Relaxed structures from a DFT study of Cr on Pb's site in Pb2ZrTiO6 (R3m)

They can include metastable forms and reference structures, such as a clean host or a free molecule. Learned potentials proposed many of the starting structures, and made any amorphous part.

A periodic cell (CrO78Pb25Ti13Zr13, charge +1, atomic moments summing to 2.7 μB), relaxed in r2SCAN:
130
Lattice="11.4679 -3.3105 4.7477 8.6009 1.6552 -9.4954 2.867 8.2762 9.4954" pbc="T T T"
O 10.135 2.533 -7.461
Ti 8.639 1.638 -6.207
O 7.169 0.809 -5.448
O 10.01 0.762 -5.301
O 12.9 0.862 -5.322
O 8.568 3.286 -5.319
O 15.749 0.799 -5.234
Pb 11.565 3.304 -4.75
Zr 11.516 -0.014 -3.856
Zr 17.316 -0.032 -3.9
Zr 8.637 4.937 -3.872
O 19.086 -0.777 -3.172
O 13.087 -0.832 -2.864
O 17.299 1.72 -2.851
O 5.785 1.791 -2.937
O 11.507 1.753 -2.885
O 10.167 4.09 -2.863
O 15.843 -0.925 -2.833
O 7.139 4.084 -2.811
O 12.863 4.108 -2.825
Pb 11.428 6.615 -2.461
Pb 8.626 1.648 -2.436
Pb 14.377 1.665 -2.412
Ti 14.35 -1.652 -1.481
Ti 5.784 3.309 -1.522
Ti 11.488 3.315 -1.475
Ti 17.23 3.269 -1.489
O 4.238 2.417 -0.685
O 12.934 7.244 -0.672
O 7.144 2.412 -0.553
O 10.031 2.459 -0.607
O 15.788 2.478 -0.554
O 17.217 4.983 -0.586
O 10.027 7.376 -0.596
O 8.628 -0.021 -0.533
O 14.412 -0.015 -0.536
O 12.897 2.425 -0.533
O 18.659 2.504 -0.532
O 11.45 4.92 -0.489
O 2.432 -0.095 -0.353
Pb 5.933 -0.071 -0.045
Pb 11.501 0.012 -0.004
Pb 17.186 0.013 -0.043
Pb 8.695 5.044 -0.033
Pb 14.308 4.953 -0.019
Cr 0.604 0.336 0.517
Zr 11.502 6.711 0.849
Zr 14.348 1.633 0.929
Zr 3.072 1.724 0.871
Zr 8.662 1.689 0.892
Zr 17.208 6.602 0.881
O 11.757 8.617 1.585
O 10.238 0.865 1.849
O 11.43 -1.566 1.895
O 7.201 0.746 1.934
O 4.5 0.782 1.852
O 15.935 0.834 1.864
O 2.932 3.443 1.857
O 14.273 3.408 1.89
O 20.073 3.379 1.864
O 8.669 3.454 1.866
O 15.705 5.715 1.892
O 18.732 5.702 1.853
O 7.292 5.773 1.903
O 13.006 5.834 1.894
O 9.992 5.875 1.923
O 12.94 0.64 1.999
Pb 14.295 -1.79 2.265
Pb 8.553 -1.635 2.287
Pb 11.504 3.322 2.322
Pb 17.287 3.293 2.297
Pb 8.487 8.223 2.316
Pb 14.385 8.234 2.288
Pb 5.848 3.336 2.351
Ti 20.109 4.984 3.244
Ti 11.461 -0.055 3.288
Ti 5.766 -0.01 3.28
Ti 8.648 4.98 3.273
Ti 14.37 4.974 3.262
O 9.877 -0.679 4.078
O 11.531 1.612 4.217
O 17.197 1.603 4.221
O 5.755 1.665 4.19
O 7.223 4.109 4.176
O 15.762 4.08 4.187
O 18.655 4.113 4.168
O 4.368 4.166 4.193
O 10.09 4.155 4.172
O 12.925 4.151 4.203
O 8.588 6.608 4.249
O 14.397 6.614 4.202
O 20.032 6.622 4.151
O 12.584 -1.152 4.432
Pb 8.636 1.597 4.711
Pb 14.409 1.786 4.702
Pb 5.7 6.616 4.724
Pb 11.497 6.602 4.737
Pb 17.31 6.658 4.727
Zr 11.499 3.291 5.632
Zr 17.242 3.313 5.618
Zr 5.789 3.318 5.657
Zr 8.592 8.268 5.657
O 7.272 2.386 6.637
O 9.955 2.473 6.637
O 15.714 2.467 6.635
O 5.87 5.103 6.616
O 11.436 5.069 6.625
O 17.257 5.067 6.628
O 4.391 7.378 6.617
O 10.175 7.465 6.619
O 13.033 2.472 6.65
O 12.882 7.363 6.656
O 7.057 7.593 6.79
Pb 11.568 -0.016 7.023
Pb 8.692 4.864 7.057
Pb 14.364 4.942 7.077
Ti 14.385 1.659 8.009
Ti 5.714 6.577 8.038
Ti 11.51 6.613 8
O 12.957 0.806 8.931
O 14.402 3.309 8.941
O 10.026 5.828 8.924
O 12.908 5.75 8.931
O 15.79 5.809 8.948
O 18.64 5.759 8.951
O 7.14 5.865 9.013
Pb 11.454 3.251 9.457
Zr 14.313 4.958 10.401
O 12.829 4.025 11.373
O 8.687 6.697 11.41

A periodic cell (CrO36Pb11Ti6Zr6, charge +1, atomic moments summing to 2.7 μB), relaxed in r2SCAN with forces of up to 0.13 eV/Å left:
60
Lattice="5.7339 -6.621 -4.7477 -2.867 8.2762 -4.7477 5.7339 6.621 4.7477" pbc="T T T"
O 3.15 0.263 -7.98
O 4.241 2.724 -7.314
Ti 2.889 1.739 -6.309
O 4.316 0.77 -5.383
O 7.481 6.181 -5.407
O 4.486 5.625 -5.273
O 1.491 5.843 -5.336
O 5.579 -1.722 -5.18
Pb 3.112 -1.728 -5.057
O 2.81 3.17 -5.091
Pb 5.575 3.261 -4.929
Zr 5.78 0.018 -3.918
Zr 8.506 4.881 -3.884
Zr 2.874 5.025 -3.871
O 5.639 1.78 -2.905
O 4.199 9.197 -2.881
O 4.048 -0.682 -2.817
O 4.228 4.019 -2.758
O 1.278 4.189 -2.831
O 6.968 4.262 -2.755
O 3.007 6.745 -2.842
O 1.475 9.007 -2.823
O 7.082 -0.948 -2.726
Pb 6.084 -3.219 -2.558
Pb 3.06 1.819 -2.61
Pb -0.157 6.553 -2.606
O 7.124 9.014 -2.637
Pb 8.783 1.602 -2.53
Pb 5.707 6.775 -2.45
Ti 3.028 -1.702 -1.627
Ti 8.713 -1.583 -1.526
Ti 0.079 3.275 -1.499
Ti 5.752 3.321 -1.487
Ti 2.827 8.25 -1.517
O 4.289 2.301 -0.568
O 10 2.484 -0.576
O 4.375 7.558 -0.584
O 8.473 0.005 -0.508
O 1.425 2.545 -0.507
O 7.097 2.487 -0.527
O 7.244 7.237 -0.534
O 1.528 7.39 -0.467
O 2.766 9.948 -0.531
O 4.358 12.267 -0.548
O 5.535 4.882 -0.383
Cr 3.489 13.932 -0.441
O 2.443 -0.219 -0.274
Pb 5.909 0.155 -0.113
Pb 2.997 4.942 -0.11
Pb 5.755 9.918 -0.082
Zr 2.846 1.582 0.845
Zr 8.741 1.646 0.855
Zr 5.802 6.623 0.871
O 8.557 3.497 1.828
O 4.011 5.994 1.819
O 5.634 8.451 1.838
O 2.942 3.447 1.852
O 4.257 10.823 1.998
Pb 5.873 3.153 2.141
O 6.839 5.759 2.377

A periodic cell (CrO36Pb11Ti6Zr6, charge +1, atomic moments summing to 2.6 μB), relaxed in r2SCAN with forces of up to 0.23 eV/Å left:
60
Lattice="5.7339 -6.621 -4.7477 -2.867 8.2762 -4.7477 5.7339 6.621 4.7477" pbc="T T T"
O 4.133 2.539 -7.759
O 3.074 0.014 -7.416
Ti 2.82 1.641 -6.253
O 5.694 -1.683 -5.312
O 4.418 1.007 -5.334
O 2.83 3.318 -5.323
O 4.319 5.791 -5.285
O 7.162 5.805 -5.272
O 1.486 5.866 -5.27
Pb 5.775 3.395 -4.845
Pb 2.885 8.118 -4.834
Cr 5.786 -5.47 -4.364
Zr 5.638 0.031 -3.909
Zr 2.857 4.883 -3.892
Zr 8.598 5.083 -3.868
O 7.306 8.935 -3.009
O 7.157 -0.934 -2.892
O 4.445 4.106 -2.858
O 7.112 4.129 -2.892
O 3.016 6.69 -2.872
O 4.214 -0.882 -2.845
O 5.901 1.748 -2.827
O 1.386 4.083 -2.76
O 1.432 8.938 -2.779
O 4.179 9.131 -2.832
Pb 8.378 1.646 -2.553
Pb 2.613 1.493 -2.509
Pb 5.607 6.525 -2.493
Pb -0.1 6.727 -2.501
Pb 5.805 -3.053 -2.395
Pb 3.007 11.552 -2.394
Ti -0.018 3.408 -1.642
Ti 2.871 -1.649 -1.473
Ti 8.667 -1.634 -1.489
Ti 5.718 3.311 -1.527
Ti 2.841 8.249 -1.493
O 2.909 -0.02 -0.555
O 8.411 0.015 -0.603
O 7.294 2.609 -0.583
O 5.805 4.992 -0.569
O 4.366 7.493 -0.563
O 1.374 2.304 -0.539
O 4.391 2.502 -0.504
O 1.537 7.337 -0.495
O 7.221 7.478 -0.51
O 2.867 9.897 -0.546
O 4.374 12.305 -0.542
O 10.277 2.279 -0.403
Pb 8.454 4.9 -0.1
Pb 5.62 9.82 -0.147
Pb 2.744 5.017 -0.045
Zr 8.548 1.613 0.848
Zr 3.01 1.699 0.831
Zr 5.668 6.583 0.886
O 5.853 8.361 1.837
O 2.835 3.394 1.898
O 8.578 3.38 1.87
O 4.131 5.768 1.874
O 7.246 5.765 1.904
O 4.357 10.591 1.916

A periodic cell (CrO78Pb25Ti13Zr13, charge +3, atomic moments summing to 0.9 μB), relaxed in r2SCAN:
130
Lattice="11.4679 -3.3105 4.7477 8.6009 1.6552 -9.4954 2.867 8.2762 9.4954" pbc="T T T"
O 9.902 2.276 -7.81
Ti 8.577 1.662 -6.222
O 7.273 0.725 -5.277
O 12.973 0.741 -5.278
O 10.11 0.863 -5.345
O 8.703 3.307 -5.313
Pb 11.397 3.31 -4.805
Zr 17.32 -0.135 -3.914
Zr 11.432 0.016 -3.836
Zr 8.579 5.037 -3.822
O 15.636 -0.713 -2.89
O 5.857 1.723 -2.886
O 17.35 1.754 -2.88
O 10.077 4.022 -2.88
O 12.72 4.268 -2.895
O 12.95 -0.903 -2.834
O 11.576 1.781 -2.837
O 7.103 4.065 -2.847
Pb 11.501 6.391 -2.681
O 18.659 -0.826 -2.643
Pb 14.425 1.475 -2.539
Pb 8.487 1.795 -2.494
Ti 14.313 -1.687 -1.485
Ti 5.692 3.293 -1.52
Ti 11.463 3.269 -1.515
Ti 17.193 3.268 -1.533
O 14.29 0.016 -0.564
O 4.34 2.309 -0.561
O 15.807 2.441 -0.557
O 7.171 2.485 -0.558
O 10.066 2.462 -0.556
O 18.715 2.563 -0.553
O 17.051 4.946 -0.575
O 11.335 5.101 -0.628
O 2.507 -0.049 -0.477
O 8.52 -0.04 -0.504
O 12.924 2.645 -0.51
O 12.728 7.687 -0.45
Pb 17.141 -0.105 -0.079
Pb 14.485 4.751 -0.132
Pb 8.527 5.03 -0.118
Pb 11.371 -0.028 -0.046
Pb 5.759 0.084 -0.046
Cr 12.325 9.375 0.288
Zr 14.287 1.591 0.85
Zr 2.894 1.726 0.869
Zr 8.582 1.727 0.878
Zr 11.606 6.433 0.929
O 11.523 8.412 1.678
O 18.523 5.514 1.845
O 9.833 6.017 1.752
O 11.557 -1.518 1.878
O 4.312 0.649 1.866
O 15.833 0.712 1.888
O 7.061 0.819 1.893
O 10.079 0.759 1.857
O 12.76 0.878 1.91
O 8.752 3.441 1.925
O 14.552 3.37 1.852
O 7.16 5.624 1.921
O 15.623 5.82 1.893
O 2.934 3.356 2.006
O 12.933 5.572 2.002
Pb 16.987 3.185 2.205
O 20.283 3.32 2.159
Pb 14.157 -1.723 2.267
Pb 8.517 -1.49 2.289
Pb 11.403 3.149 2.281
Pb 5.667 3.536 2.277
Pb 8.608 8.191 2.27
Pb 14.544 8.275 2.389
Ti 19.807 5.063 3.019
Ti 11.468 -0.043 3.281
Ti 5.746 0.068 3.261
Ti 8.582 4.962 3.259
Ti 14.372 4.969 3.285
O 15.89 4.156 4.143
O 19.872 6.627 4.128
O 7.196 -0.695 4.218
O 9.973 -0.732 4.187
O 12.957 -0.67 4.214
O 17.163 1.605 4.187
O 5.63 1.679 4.202
O 11.354 1.676 4.178
O 13.068 3.969 4.238
O 4.402 4.323 4.202
O 10.141 4.315 4.171
O 14.322 6.573 4.249
O 8.554 6.662 4.156
O 7.25 4.125 4.253
O 18.897 4.043 4.353
Pb 5.491 6.65 4.533
Pb 8.627 1.515 4.664
Pb 14.322 1.75 4.689
Pb 11.419 6.619 4.719
Pb 17.2 6.73 4.714
Zr 5.769 3.278 5.601
Zr 11.488 3.306 5.584
Zr 17.229 3.362 5.594
Zr 8.557 8.232 5.631
O 7.208 2.351 6.649
O 15.698 2.455 6.604
O 11.558 5.029 6.644
O 10.064 7.284 6.644
O 4.383 7.378 6.551
O 12.948 2.363 6.68
O 9.918 2.587 6.675
O 5.7 5.029 6.75
O 17.304 5.064 6.688
O 12.789 7.437 6.679
O 7.031 7.525 6.775
Pb 11.305 -0.082 7.043
Pb 8.738 4.823 6.973
Pb 14.273 5.041 7.069
Ti 5.794 6.555 7.849
Ti 14.279 1.671 7.999
Ti 11.445 6.672 7.997
O 14.341 3.361 8.928
O 10.094 5.609 8.928
O 12.915 5.815 8.951
O 15.805 5.765 8.97
O 7.111 5.892 8.997
O 18.681 5.91 8.98
O 13.024 0.854 9.099
Pb 11.452 3.45 9.223
Zr 8.497 5.008 10.31
Zr 14.247 4.944 10.465
O 12.656 4.103 11.35
O 8.711 6.671 11.418
O 14.064 5.019 13.648

A periodic cell (CrO36Pb11Ti6Zr6, charge +3, atomic moments summing to 0.9 μB), relaxed in r2SCAN with forces of up to 0.35 eV/Å left:
60
Lattice="5.7339 -6.621 -4.7477 -2.867 8.2762 -4.7477 5.7339 6.621 4.7477" pbc="T T T"
Ti 2.758 1.582 -6.134
O 4.342 0.913 -5.397
O 2.94 3.333 -5.441
O 5.768 -1.606 -5.282
O 1.563 5.906 -5.306
O 4.443 5.899 -5.103
O 7.337 6.123 -5.13
Pb 3.024 -1.704 -4.81
Pb 5.763 3.297 -4.802
Pb 2.774 8.119 -4.813
Cr 7.755 7.809 -4.403
Zr 2.873 4.909 -3.93
Zr 5.799 0.04 -3.849
Zr 8.672 4.959 -3.845
O 8.625 6.899 -2.98
O 7.398 9.001 -2.992
O 4.239 -0.848 -2.885
O 1.357 4.066 -2.865
O 3.065 -3.261 -2.772
O 5.634 1.777 -2.809
O 4.365 4.103 -2.804
O 7.104 4.13 -2.817
O 2.9 6.647 -2.793
O 1.426 8.956 -2.785
O 4.239 9.058 -2.751
O 7.256 -0.863 -2.71
Pb 5.525 -3.232 -2.585
Pb 3.055 1.697 -2.477
Pb 5.394 6.526 -2.461
Pb 8.888 1.728 -2.424
Pb 0.16 6.565 -2.439
Ti 8.528 -1.729 -1.586
Ti 5.867 3.383 -1.506
Ti 2.849 8.382 -1.486
Ti 2.854 -1.59 -1.447
Ti 0.085 3.291 -1.397
O 3.034 0.043 -0.522
O 0.26 0.135 -0.547
O 4.369 2.549 -0.452
O 7.199 2.536 -0.476
O 10.024 2.659 -0.473
O 5.706 5.002 -0.546
O 1.477 7.425 -0.492
O 4.25 7.416 -0.481
O 2.784 9.966 -0.48
O 4.455 12.298 -0.498
O 8.961 0.003 -0.398
O 1.494 2.589 -0.396
O 7.205 7.486 -0.395
Pb 2.96 5.217 -0.203
Pb 5.697 9.969 0.003
Zr 3.048 1.794 0.751
Zr 8.526 1.696 0.901
Zr 5.767 6.621 0.975
O 4.23 5.644 1.859
O 7.252 5.593 1.923
O 5.624 8.398 1.944
O 4.375 10.74 1.962
O 2.932 3.255 2.199
Pb 5.805 3.546 2.309

A periodic cell (CrO36Pb11Ti6Zr6, charge +4), relaxed in HSE06 with forces of up to 0.14 eV/Å left:
60
Lattice="5.7339 -6.621 -4.7477 -2.867 8.2762 -4.7477 5.7339 6.621 4.7477" pbc="T T T"
O 3.936 2.44 -7.869
Ti 2.823 1.594 -6.17
O 2.694 3.353 -5.376
O 7.086 5.651 -5.309
O 1.439 5.918 -5.256
O 5.636 -1.715 -5.218
O 4.135 0.879 -5.19
O 4.304 5.91 -5.18
Pb 3.021 -1.438 -4.894
Pb 0.058 3.286 -4.853
Pb 5.924 3.301 -4.851
Pb 2.784 8.071 -4.827
Cr 5.623 -5.552 -4.406
Zr 2.92 4.912 -3.902
Zr 8.589 5.166 -3.872
Zr 5.88 -0.028 -3.808
O 7.223 9.05 -3.172
O 4.217 -0.833 -2.856
O 7.048 4.024 -2.879
O 5.592 1.72 -2.797
O 1.253 4.099 -2.79
O 4.305 4.077 -2.782
O 2.686 6.646 -2.814
O 1.381 9.013 -2.773
O 4.247 8.959 -2.785
Pb 8.692 1.962 -2.75
O 7.269 -0.789 -2.603
Pb 3.207 1.608 -2.587
O 8.391 6.622 -2.582
Pb 0.281 6.685 -2.478
Pb 5.528 -3.089 -2.38
Pb 5.784 6.58 -2.438
Ti 8.544 -1.966 -1.73
Ti -0.043 3.448 -1.622
Ti 5.796 3.331 -1.518
Ti 2.92 8.313 -1.468
Ti 2.786 -1.579 -1.445
O 2.99 0.02 -0.56
O 5.685 4.973 -0.586
O 7.16 2.463 -0.549
O 4.207 2.58 -0.498
O 4.173 7.308 -0.498
O 1.376 7.443 -0.509
O 7.033 7.581 -0.511
O 4.334 12.369 -0.475
O 1.052 2.236 -0.382
O 10.088 2.215 -0.392
O 2.849 9.786 -0.367
Pb 3.161 5.052 -0.334
Zr 2.946 1.609 0.776
Zr 8.393 1.863 0.95
Zr 5.731 6.656 0.979
O 4.226 5.514 1.849
O 5.523 8.428 1.837
O 7.214 5.664 1.916
O 2.626 3.255 1.973
O 8.666 3.391 2.035
O 4.176 10.664 2.1
Pb 5.752 3.588 2.323
O 5.622 6.468 4.168

A periodic cell (CrO36Pb11Ti6Zr6, charge +3, net moment 1 μB), relaxed in HSE06 with forces of up to 0.32 eV/Å left:
60
Lattice="5.7339 -6.621 -4.7477 -2.867 8.2762 -4.7477 5.7339 6.621 4.7477" pbc="T T T"
O 4.16 2.269 -7.84
Ti 2.824 1.573 -6.251
O 5.792 -1.66 -5.322
O 4.342 0.856 -5.345
O 2.933 3.241 -5.35
O 1.42 5.781 -5.33
O 4.514 5.731 -5.151
Pb 0.136 3.115 -4.773
Pb 5.671 3.273 -4.803
Cr -1.982 7.68 -4.467
Zr 5.579 0.004 -3.928
Zr 2.918 4.944 -3.94
Zr 8.757 4.765 -3.792
O 8.67 6.738 -3.06
O 7.034 -1.052 -2.855
O 4.323 3.928 -2.857
O 1.423 4.058 -2.88
O 7.038 4.244 -2.91
O 4.126 9.132 -2.91
O 4.111 -0.848 -2.804
O 5.895 1.698 -2.848
O 2.904 6.629 -2.785
O 1.448 8.922 -2.843
O 7.179 9.101 -2.672
Pb 5.54 -3.621 -2.6
Pb 8.527 1.549 -2.467
Pb 2.665 1.782 -2.468
Pb 5.73 6.469 -2.434
Pb 0.293 6.569 -2.426
Ti 8.28 -1.633 -1.756
Ti 2.962 -1.732 -1.627
Ti 5.689 3.241 -1.506
Ti 2.912 8.273 -1.471
Ti 0.002 3.272 -1.399
O 8.381 0.015 -0.646
O 5.602 4.948 -0.602
O 7.235 7.34 -0.569
O 2.834 9.989 -0.581
O 2.546 -0.134 -0.457
O 4.377 2.342 -0.503
O 1.541 2.619 -0.522
O 7.174 2.617 -0.519
O 1.536 7.35 -0.503
O 4.331 7.532 -0.541
O 10.074 2.564 -0.403
O 4.145 12.597 -0.433
Pb 2.809 5.024 -0.278
Pb 8.428 4.811 -0.11
Pb 5.754 0.003 -0.018
Zr 8.699 1.466 0.802
Zr 2.918 1.699 0.906
Zr 5.655 6.517 0.973
O 7.163 5.534 1.8
O 4.018 5.765 1.864
O 5.874 8.321 1.886
O 8.537 3.308 1.97
O 4.408 10.577 1.97
Pb 6.011 3.131 2.105
O 2.928 3.303 2.084
O 5.507 6.601 4.169

A periodic cell (CrO36Pb11Ti6Zr6, charge +2, net moment 2 μB), relaxed in HSE06 with forces of up to 0.11 eV/Å left:
60
Lattice="5.7339 -6.621 -4.7477 -2.867 8.2762 -4.7477 5.7339 6.621 4.7477" pbc="T T T"
O 3.185 0.362 -8.139
O 1.925 2.522 -7.855
O 4.414 2.522 -7.441
Ti 2.811 1.699 -6.125
O 4.241 0.705 -5.401
O 7.05 5.678 -5.312
O 4.235 5.821 -5.328
O 5.744 -1.798 -5.184
O 2.864 3.218 -5.154
O 1.325 5.807 -5.17
Pb 5.715 3.436 -4.785
Cr -2.18 8.657 -4.1
Zr 8.578 5.041 -4.026
Zr 5.58 0.041 -3.85
Zr 2.794 4.922 -3.841
O 7.114 -0.858 -2.87
O 5.767 1.814 -2.928
O 4.495 4.235 -2.909
O -1.246 4.282 -2.888
O 2.983 6.722 -2.866
O 7.219 4.137 -2.83
O 1.639 9.109 -2.795
O 4.394 9.139 -2.819
O 4.172 -0.803 -2.684
O 1.524 3.986 -2.582
Pb 5.922 -3.072 -2.529
Pb 2.456 1.618 -2.466
Pb 8.372 1.728 -2.546
Pb 5.539 6.491 -2.474
Pb -0.038 6.569 -2.508
Ti -0.201 3.356 -1.566
Ti 8.685 -1.651 -1.516
Ti 5.709 3.309 -1.514
Ti 2.831 8.235 -1.466
Ti 2.862 -1.666 -1.426
O 4.211 2.506 -0.653
O 9.815 2.596 -0.738
O 4.342 12.171 -0.729
O 7.071 2.459 -0.555
O 1.473 7.388 -0.55
O 4.302 7.394 -0.574
O 7.173 7.447 -0.634
O 8.484 -0.043 -0.536
O 5.758 4.935 -0.537
O 1 1.902 -0.365
O 2.977 9.842 -0.448
O 2.47 -0.157 -0.201
Pb 5.539 9.855 -0.164
Pb 6.041 -0.126 -0.096
Pb 2.681 5.092 -0.075
Pb 8.472 4.907 -0.048
Zr 8.798 1.589 0.807
Zr 3.163 1.722 0.868
Zr 5.632 6.564 0.908
O 2.695 3.413 1.808
O 8.585 3.404 1.79
O 5.733 8.41 1.792
O 4.118 5.753 1.908
O 7.206 5.786 1.903
Pb 6.113 3.157 2.112

A periodic cell (CrO36Pb11Ti6Zr6, charge +1, net moment 3 μB), relaxed in HSE06 with forces of up to 0.13 eV/Å left:
60
Lattice="5.7339 -6.621 -4.7477 -2.867 8.2762 -4.7477 5.7339 6.621 4.7477" pbc="T T T"
O 3.181 0.295 -7.941
O 1.87 2.486 -7.894
O 4.41 2.496 -7.462
Ti 2.851 1.678 -6.184
O 4.259 0.724 -5.348
O 7.07 5.723 -5.275
O 4.248 5.81 -5.326
O 5.753 -1.782 -5.184
O 2.87 3.239 -5.221
O 1.315 5.803 -5.175
Pb 5.716 3.439 -4.783
Cr -2.261 8.591 -4.22
Zr 8.598 5.052 -3.972
Zr 2.794 4.93 -3.87
Zr 5.594 0.03 -3.836
O 7.14 -0.869 -2.876
O 5.772 1.803 -2.912
O -1.238 4.235 -2.901
O 4.483 4.205 -2.916
O 2.992 6.711 -2.876
O 7.22 4.11 -2.835
O 1.602 9.078 -2.823
O 4.356 9.119 -2.846
O 4.177 -0.832 -2.701
O 1.534 3.972 -2.618
Pb 5.952 -3.148 -2.516
Pb 8.386 1.777 -2.534
Pb 5.553 6.51 -2.467
Pb -0.116 6.635 -2.513
Pb 2.492 1.674 -2.448
Ti 8.691 -1.637 -1.508
Ti -0.117 3.326 -1.497
Ti 5.679 3.297 -1.506
Ti 2.815 8.24 -1.479
Ti 2.858 -1.659 -1.446
O 9.863 2.568 -0.717
O 7.192 7.439 -0.663
O 4.315 12.203 -0.708
O 4.209 2.492 -0.635
O 7.073 2.462 -0.561
O 5.744 4.935 -0.556
O 4.303 7.398 -0.582
O 8.469 -0.035 -0.545
O 1.483 7.39 -0.536
O 2.964 9.848 -0.485
O 1.122 2.091 -0.394
O 2.429 -0.159 -0.302
Pb 6.008 -0.085 -0.069
Pb 2.682 5.104 -0.074
Pb 5.548 9.882 -0.106
Pb 8.471 4.923 -0.035
Zr 8.777 1.598 0.804
Zr 3.062 1.728 0.887
Zr 5.638 6.571 0.889
O 8.569 3.387 1.804
O 5.757 8.383 1.803
O 2.735 3.428 1.851
O 7.203 5.746 1.862
O 4.146 5.759 1.92
Pb 6.069 3.158 2.153

A periodic cell (CrO36Pb11Ti6Zr6, net moment 4 μB), relaxed in HSE06 with forces of up to 0.14 eV/Å left:
60
Lattice="5.7339 -6.621 -4.7477 -2.867 8.2762 -4.7477 5.7339 6.621 4.7477" pbc="T T T"
O 4.15 2.455 -7.688
Ti 2.89 1.691 -6.264
O 5.782 -1.651 -5.339
O 4.298 0.846 -5.319
O 2.901 3.29 -5.321
O 7.063 5.723 -5.279
O 1.355 5.82 -5.289
O 4.266 5.8 -5.343
Pb 0.037 3.341 -4.756
Pb 5.741 3.302 -4.769
Cr -1.814 7.645 -4.311
Zr 5.675 0.012 -3.904
Zr 8.581 4.914 -3.88
Zr 2.937 4.977 -3.901
O 4.168 -0.887 -2.871
O 7.178 -0.914 -2.904
O 5.825 1.718 -2.877
O 4.393 4.034 -2.886
O 1.374 4.14 -2.912
O 2.832 6.696 -2.861
O 8.576 6.709 -2.919
O 1.481 9.032 -2.852
O 4.201 9.04 -2.925
O 7.117 4.041 -2.844
O 7.089 8.988 -2.683
Pb 5.975 -3.26 -2.506
Pb 5.854 6.826 -2.463
Pb 2.665 1.705 -2.44
Pb 8.385 1.683 -2.427
Pb 0.303 6.507 -2.42
Ti 2.968 -1.702 -1.602
Ti 8.68 -1.63 -1.466
Ti -0.054 3.275 -1.472
Ti 5.686 3.339 -1.476
Ti 2.91 8.317 -1.512
O 2.662 -0.001 -0.584
O 4.311 2.451 -0.553
O 7.134 2.465 -0.561
O 1.469 2.602 -0.592
O 1.497 7.433 -0.556
O 4.354 7.506 -0.587
O 2.906 9.936 -0.587
O 4.201 12.544 -0.554
O 8.484 -0.012 -0.547
O 10.043 2.53 -0.511
O 5.739 4.923 -0.538
O 7.244 7.343 -0.548
Pb 8.439 5.115 -0.122
Pb 5.87 0.068 -0.048
Pb 2.74 4.954 -0.032
Zr 2.92 1.665 0.857
Zr 8.718 1.655 0.874
Zr 5.653 6.63 0.889
O 7.185 5.694 1.802
O 2.736 3.383 1.88
O 4.182 5.71 1.902
O 5.84 8.383 1.876
O 4.381 10.68 1.862
O 8.462 3.367 1.954
Pb 5.889 3.411 2.264

A periodic cell (CrO36Pb11Ti6Zr6, charge -1, net moment 3 μB), relaxed in HSE06 with forces of up to 0.11 eV/Å left:
60
Lattice="5.7339 -6.621 -4.7477 -2.867 8.2762 -4.7477 5.7339 6.621 4.7477" pbc="T T T"
O 4.133 2.457 -7.67
Ti 2.902 1.688 -6.259
O 5.783 -1.641 -5.367
O 4.3 0.867 -5.335
O 2.863 3.285 -5.301
O 7.035 5.72 -5.259
O 1.404 5.755 -5.287
O 4.254 5.804 -5.348
Pb 5.77 3.323 -4.766
Pb 0.12 3.365 -4.779
Cr -1.795 7.637 -4.293
Zr 5.673 0.02 -3.927
Zr 8.601 4.911 -3.868
Zr 2.942 4.973 -3.909
O 4.213 -0.892 -2.941
O 7.185 -0.895 -2.918
O 5.829 1.732 -2.889
O 4.401 4.039 -2.878
O 7.1 4.049 -2.854
O 1.369 4.148 -2.911
O 2.817 6.701 -2.871
O 8.568 6.716 -2.904
O 1.47 9.041 -2.857
O 4.175 9.035 -2.928
O 7.076 8.984 -2.682
Pb 5.873 -3.181 -2.469
Pb 5.902 6.793 -2.453
Pb 2.685 1.667 -2.404
Pb 8.372 1.656 -2.436
Pb 0.341 6.501 -2.438
Ti 2.914 -1.689 -1.572
Ti 8.684 -1.65 -1.48
Ti -0.051 3.276 -1.484
Ti 5.684 3.341 -1.475
Ti 2.926 8.317 -1.512
O 8.473 -0.014 -0.573
O 7.132 2.448 -0.589
O 1.475 2.64 -0.587
O 1.499 7.434 -0.578
O 4.347 7.497 -0.588
O 2.874 9.926 -0.58
O 2.643 0.099 -0.541
O 4.313 2.467 -0.542
O 10.051 2.513 -0.528
O 5.74 4.927 -0.531
O 7.225 7.352 -0.544
O 4.127 12.516 -0.525
Pb 5.83 0.051 -0.039
Pb 2.75 4.945 -0.021
Pb 8.509 5.035 -0.049
Zr 8.71 1.627 0.852
Zr 2.894 1.679 0.875
Zr 5.673 6.634 0.885
O 7.196 5.707 1.822
O 8.436 3.336 1.863
O 2.748 3.418 1.884
O 4.194 5.725 1.91
O 5.862 8.382 1.882
O 4.388 10.678 1.865
Pb 5.924 3.38 2.26
